Computed values

[r²SCAN] Hf2Co(100) surface [#140]: vacuum work function = 3.81 eV
[r²SCAN] Ga2IrO6 [#58]: atomic volume = 10.7 A^3/atom
[r²SCAN] L12 PdCu3: G = 52 GPa, Young's modulus of elasticity = 142 GPa
[r²SCAN] CeHfNi2 [#38]: atomic volume = 17.8 A^3/atom
[r²SCAN] L12 NiPt3 [#221]: magnetic moment per atom = 0.00 μB/atom
[r²SCAN] YAG (Y3Al5O12) [Ia-3d]: formation energy per atom = -3.58 eV atom⁻¹ [experiment: formation enthalpy -7177 kJ/mol (298 K, calorimetry)]
[r2SCAN+rVV10] Li4P2O8·4H2O(001) surface [#14]: surface energy per unit area = 0.64 J m⁻²
[r²SCAN] BaAgTeF [#129]: atomic volume = 25.1 A^3/atom
[r²SCAN] Nb2Co3Ga [P63/mmc], (11-22) surface: surface energy per unit area = 2.51 J m⁻²
[r²SCAN] ScMn6GaGe5 [P-6m2], (10-10) surface: surface energy per unit area = 1.40 J m⁻²
[r²SCAN] MgGa2SiN4 [#121]: atomic volume = 10.9 A^3/atom
[r2SCAN+rVV10] Sr2NiCu [#194]: magnetic moment per atom = 0.00 μB/atom
[r²SCAN] orthorhombic YFeO3 [Pnma]: maximal altermagnetic spin-splitting energy = 0.08 eV, average altermagnetic spin splitting = 0.017 eV, energy by which the lowest altermagnetic ordering is favored over its best non-AM competitor = 35.8 meV per magnetic atom
[r²SCAN] BaNiGe2 [#63]: G = 35 GPa, Young's modulus of elasticity = 89 GPa
[r2SCAN+rVV10] MnGa2Se4 [I-4]: maximum local magnetic moment = 4.27 μ_B, magnetic polarization J = 0.00 T, energy gain of the FM state over the most stable alternative spin configuration = -9 meV per magnetic atom [experiment: ordered moment 4.8 μB (for Mn, neutron powder diffraction at 4.2 and 3 K)]
[AFQMC on cohesion (against r2SCAN)] SrCuTeF [#129]: AFQMC correction to E_coh = -0.11 eV atom⁻¹